Calculated properties

MgIn₅O₈ (space group F4̄3m, #216) was studied in r2SCAN+D4, where its D(E) averaged from about 0.4 eV below to about 0.4 eV above EF equals 0.077 states/eV per atom. Within PBEsol, SrCaPd2Au8 (space group Imm2) is found to have a D(E) averaged from about 0.4 eV below to about 0.4 eV above EF of 0.278 states/eV per atom, a G_VRH of 42.97 GPa, an isotropic Young's modulus in the Voigt–Reuss–Hill (VRH) scheme of 115.4 GPa, a frequency of the highest optical mode at Γ in the computed cell of 208.8 cm^-1, a mixing energy relative to SrPdAu₄ and CaPdAu₄ in the P6̄m2 structure of -0.948 meV/atom and an isotropic Poisson ratio (VRH) of 0.343. Y₆Pd₂Li₃Ag (space group I4mm, #107) was studied in LDA, where its D(E) averaged from about 0.4 eV below to about 0.4 eV above EF equals 0.941 states/eV per atom. Zr₃RuPt₂ (space group P4/mmm, #123) was studied in HSE06, where its D(E) averaged from about 0.4 eV below to about 0.4 eV above EF equals 0.510 states/eV per atom and its frequency of the highest optical mode at Γ in the computed cell equals 234.1 cm^-1. CaY₂Pt₃ (space group P4/mmm, #123) was studied in optB88-vdW, where its D(E) averaged from about 0.4 eV below to about 0.4 eV above EF equals 0.472 states/eV per atom. TaPt5 (space group P2/m) was studied in HSE06, where its D(E) averaged from about 0.4 eV below to about 0.4 eV above EF equals 0.543 states/eV per atom. Within WC, Ca₄YScTe₆ (space group C2/m, #12) is found to have a D(E) averaged from about 0.4 eV below to about 0.4 eV above EF of 0.462 states/eV per atom. TaTi₂Si₃C₆ (space group P3m1, #156) was studied in MS2 (remark: doubtful: the average over energy may be far from the value at the Fermi level itself, and can even change the other way), where its D(E) averaged from about 0.4 eV below to about 0.4 eV above EF equals 0.262 states/eV per atom. Within r2SCAN+D3(BJ), InAl5N4Sb2 (space group R3) is found to have a D(E) averaged from about 0.4 eV below to about 0.4 eV above EF of 0.051 states/eV per atom. Within LAK, L10 NiPt (space group P4/mmm) is found to have a D(E) averaged from about 0.4 eV below to about 0.4 eV above EF of 0.851 states/eV per atom, a spin polarisation of the electronic states near the Fermi level of -64.60 % and a highest spin moment of any atom of 1.052 Bohr magnetons. In the lab, Ni0.5Pt0.5 (alloy, Fm-3m) shows an ordered moment of 0.28 μB (for Ni, magnetic diffuse neutron scattering). Within mBEEF, Ta4Se3S5 (space group P3m1) is found to have a D(E) averaged from about 0.4 eV below to about 0.4 eV above EF of 0.458 states/eV per atom. Within r2SCAN+SOC, HfIn₃N₄ (space group Pm3̄m, #221) is found to have a D(E) averaged from about 0.4 eV below to about 0.4 eV above EF of 0.252 states/eV per atom. Within PBEsol, MnPtNi₄ (space group P2/m, #10) is found to have a D(E) averaged from about 0.4 eV below to about 0.4 eV above EF of 1.215 states/eV per atom, a spin polarisation of the electronic states near the Fermi level of -20.33 % and a highest spin moment of any atom of 3.250 Bohr magnetons. Within LDA, Y2HfZn3 (space group C2/m) is found to have a D(E) averaged from about 0.4 eV below to about 0.4 eV above EF of 0.921 states/eV per atom. Sc4Nb4Sn3Ge (space group I4mm) was studied in PBEsol, where its D(E) averaged from about 0.4 eV below to about 0.4 eV above EF equals 0.794 states/eV per atom and its frequency of the highest optical mode at Γ in the computed cell equals 253.0 cm^-1. C15 TiCo2 (space group Fd-3m) was studied in HSE06, where its D(E) averaged from about 0.4 eV below to about 0.4 eV above EF equals 0.893 states/eV per atom. ZrFe₃Co₂ (space group Imm2, #44) was studied in PBEsol, where its D(E) averaged from about 0.4 eV below to about 0.4 eV above EF equals 1.091 states/eV per atom, its spin polarisation of the electronic states near the Fermi level equals -43.98 %, its G_VRH equals 81.38 GPa, its isotropic Young's modulus in the Voigt–Reuss–Hill (VRH) scheme equals 212.7 GPa, its frequency of the highest optical mode at Γ in the computed cell equals 389.8 cm^-1 and its highest spin moment of any atom equals 2.815 Bohr magnetons. Within r²SCAN, TaNbRh₂In (space group Cmcm, #63) is found to have a D(E) averaged from about 0.4 eV below to about 0.4 eV above EF of 0.718 states/eV per atom, a frequency of the highest optical mode at Γ in the computed cell of 254.1 cm^-1 and a mixing energy relative to Ta₂Rh₂In and Nb₂Rh₂In in the I4/mmm structure of 2.266 meV/atom. Within WC, AuCu₃ (space group R3̄m, #166) is found to have a D(E) averaged from about 0.4 eV below to about 0.4 eV above EF of 0.266 states/eV per atom. Ca₁₀CuAg (space group I4/mmm, #139) was studied in HSE06, where its D(E) averaged from about 0.4 eV below to about 0.4 eV above EF equals 0.818 states/eV per atom, its frequency of the highest optical mode at Γ in the computed cell equals 172.8 cm^-1 and its mixing energy relative to Ca₅Ag and Ca₅Cu in the P4/mmm structure equals 1.364 meV/atom. Ba2NiSbO6 (space group Fm-3m) was studied in BLYP (remark: doubtful: the average over energy may be far from the value at the Fermi level itself, and can even change the other way), where its D(E) averaged from about 0.4 eV below to about 0.4 eV above EF equals 0.536 states/eV per atom. Within WC, Ti₂Ir₂RhPt₃ (space group Fmmm, #69) is found to have a D(E) averaged from about 0.4 eV below to about 0.4 eV above EF of 0.526 states/eV per atom. ordered Ta₀.₅Nb₀.₅N (space group P6̄, #174) was studied in HSE06, where its D(E) averaged from about 0.4 eV below to about 0.4 eV above EF equals 0.110 states/eV per atom. Zr3Ti6CN2 (space group C2/m) was studied in HSE03, where its D(E) averaged from about 0.4 eV below to about 0.4 eV above EF equals 0.530 states/eV per atom. Nb₄Pt (space group Fmmm, #69) was studied in r²SCAN, where its D(E) averaged from about 0.4 eV below to about 0.4 eV above EF equals 0.988 states/eV per atom and its frequency of the highest optical mode at Γ in the computed cell equals 237.8 cm^-1. Within BEEF-vdW, Ta8ZrNb (space group P-1) is found to have a D(E) averaged from about 0.4 eV below to about 0.4 eV above EF of 1.453 states/eV per atom and a mixing energy relative to Ta₄Nb and Ta₄Zr in the I4/m structure of 13.25 meV/atom. Ru₆ZnGaSn₄ (space group P6/mmm, #191) was studied in optB86b-vdW, where its D(E) averaged from about 0.4 eV below to about 0.4 eV above EF equals 1.161 states/eV per atom, its spin polarisation of the electronic states near the Fermi level equals -8.25 % and its highest spin moment of any atom equals 0.482 Bohr magnetons. L10 MnPd (space group P4/mmm, #123) (+1% biaxial strain in the (001) plane) was studied in SOGGA, where its D(E) averaged from about 0.4 eV below to about 0.4 eV above EF equals 0.516 states/eV per atom, its frequency of the highest optical mode at Γ in the computed cell equals 229.5 cm^-1, its highest spin moment of any atom equals 3.655 Bohr magnetons, its strain energy per atom equals 1.258 meV/atom and its average in-plane normal stress (+ tensile, − compressive) equals 1.556 GPa. As measured, unstrained MnPd (CuAuI type, P4/mmm) has an ordered moment of 4.4 μB (for Mn, 298 K, neutron diffraction). Mg₂Pd₃Sb (space group C2/m, #12) was studied in optB88-vdW, where its D(E) averaged from about 0.4 eV below to about 0.4 eV above EF equals 0.347 states/eV per atom. Within rev-vdW-DF2, WC-type NbN is found to have a D(E) averaged from about 0.4 eV below to about 0.4 eV above EF of 0.156 states/eV per atom. Within PBEsol, Pb6Se5 (space group C2/m) is found to have a D(E) averaged from about 0.4 eV below to about 0.4 eV above EF of 0.236 states/eV per atom, a G_VRH of 16.77 GPa, an isotropic Young's modulus in the Voigt–Reuss–Hill (VRH) scheme of 43.93 GPa, a frequency of the highest optical mode at Γ in the computed cell of 144.2 cm^-1, an isotropic Poisson ratio (VRH) of 0.309 and a polycrystalline longitudinal sound velocity of 2.685 km s⁻¹. Within MS1, TiMoSi₄C₆ (space group Pmm2, #25) is found to have a D(E) averaged from about 0.4 eV below to about 0.4 eV above EF of 0.223 states/eV per atom.